Within r2SCAN+rVV10, PbO2H2 (space group Pna21, orthorhombic) is found to have a formation energy of -1.12 eV per atom. Measurements on PbO2H2 (phase not stated) find a formation enthalpy of -515.9 kJ/mol, or -1.069 eV/atom (298 K).
Within r2SCAN, BaB2C2 (space group I4/mcm, tetragonal) is found to have a formation energy of -0.30 eV per atom.
Within r2SCAN+U, CsO2 (space group Immm, orthorhombic) is found to have a density of 3.89 g/cm³. Measurements on CsO2 (I4/mmm) find a density of 3.77 g/cm³ (292 K, pycnometry in toluene).
PbF4 (space group I41/a, tetragonal) was studied in r2SCAN+rVV10, where its formation energy equals -2.10 eV per atom. In experiments on PbF4 (I4/mmm), the formation enthalpy is -225.1 kcal/mol (single crystal, 298 K).
HgAgSBr (space group P4/mmm, tetragonal) was studied in HSE06, where its calculated band gap equals 2.19 eV.
V3AlB2 (space group Pmmn) was studied in r2SCAN, where its largest atomic moment equals 0.77 μB, its magnetisation equals 0.00 T, its size of the spin polarisation at Fermi level equals 0.0 % and its lead of parallel spins over the best other order equals 0.0 meV per magnetic atom.
Mo3Na2O10 (space group Fmm2, orthorhombic) was studied in r2SCAN, where its net magnetic moment equals 0.00 μB per atom.
SnMgN2 (space group P41212, tetragonal) was studied in HSE06, where its calculated least direct gap equals 2.32 eV. Measurements on SnMgN2 (alloy, Fm-3m) find a band gap of 2.3 eV.
KCs2P (space group F-43m, cubic) was studied in r2SCAN+rVV10, where its net magnetic moment equals 0.00 μB per atom.
Within HSE06, Bi2Au3Cs3 (space group R-3m, rhombohedral) is found to have a calculated least direct gap of 1.75 eV.
Within PBE, V2TiB2C (space group Cmmm, orthorhombic) is found to have a volume of 9.6 Å³ per atom.
TiNiO2F2 (space group I41md, tetragonal) was studied in a study of an altermagnet's splitting in HSE06 (with r2SCAN+U's k-mesh correction) (remark: from a coarse k-mesh), where its mean altermagnetic splitting in HSE06 equals 0.080 eV.
Al2CoFe2 (space group I4/mmm, tetragonal) was studied in r2SCAN, where its formation energy equals -0.31 eV per atom.
BaLiAsP6 (space group P-1, triclinic) was studied in r2SCAN, where its density equals 3.02 g/cm³, its energy above competing phases equals 35 meV/atom and its cohesive energy equals 3.49 eV/atom.
Within r2SCAN, BiRhSc (space group P-62m, hexagonal) is found to have a density of 9.78 g/cm³, an energy above competing phases of 43 meV/atom, a cohesive energy of 4.61 eV/atom and a states at Fermi level of 0.51 per eV per atom.
Within r2SCAN, BaBr6 (space group C2/c, monoclinic) is found to have a net magnetic moment of 0.00 μB per atom.
Ti4N5 (space group C2/m) was studied in r2SCAN, where its volume equals 10.3 Å³ per atom.
LaBiOTe2 (space group R-3m) was studied in r2SCAN+rVV10, where its density equals 7.17 g/cm³, its energy above competing phases equals 86 meV/atom and its cohesive energy equals 4.64 eV/atom.
Within r2SCAN, MnRb2Br6 (space group Fm-3m, cubic) is found to have a calculated band gap of 0.69 eV.
Within HSE06, PdTlF3 (space group Pm-3m, cubic) is found to have a calculated band gap of 3.45 eV.
Within r2SCAN, HgBr2 (space group P42/mnm, tetragonal) is found to have a density of 5.86 g/cm³, an energy above competing phases of 27 meV/atom and a cohesive energy of 1.58 eV/atom. Measurements on HgBr2 (Cmc21) find a density of 6.1 g/cm³ and a cohesive energy of 1.57 eV per atom (heats of formation).
BaNa2Si2N4 (space group C2, monoclinic) was studied in HSE06, where its calculated least direct gap equals 3.21 eV, its density equals 3.55 g/cm³ and its energy above competing phases equals 41 meV/atom.
Within PBE, Cu3Ti2 (space group P4/nmm, tetragonal) is found to have a density of 6.84 g/cm³, an energy above competing phases of 1 meV/atom, a cohesive energy of 4.36 eV/atom and a states at Fermi level of 0.37 per eV per atom.
Within r2SCAN, TcO3 (space group Pm-3m, cubic) is found to have a volume of 13.0 Å³ per atom.
Pb2Ir (space group I4/mcm, tetragonal) was studied in r2SCAN, where its density equals 15.01 g/cm³, its cohesive energy equals 4.11 eV/atom and its states at Fermi level equals 0.46 per eV per atom.
Within r2SCAN+rVV10, U2TeSe2 (space group Pnma) is found to have a volume of 27.5 Å³ per atom.
RuLi2H8 (space group P1, triclinic) was studied in r2SCAN+rVV10, where its density equals 2.34 g/cm³ and its cohesive energy equals 2.84 eV/atom.
Within r2SCAN, Ag5Fe3Al2S10 (space group Pm) is found to have a calculated least direct gap of 0.67 eV.
MoCdNaF6 (space group P-31c, trigonal) was studied in r2SCAN+U (remark: the magnetic order is undecided), where its net magnetic moment equals 0.33 μB per atom.
Be3B (space group P-3m1, trigonal) was studied in PBE, where its volume equals 7.5 Å³ per atom.
Within r2SCAN+rVV10, SeO2 (space group P1) is found to have a shear modulus of 10 GPa and a Young's modulus of 26 GPa.
TlMgY (space group F-43m, cubic) was studied in HSE06, where its calculated least direct gap equals 0.64 eV.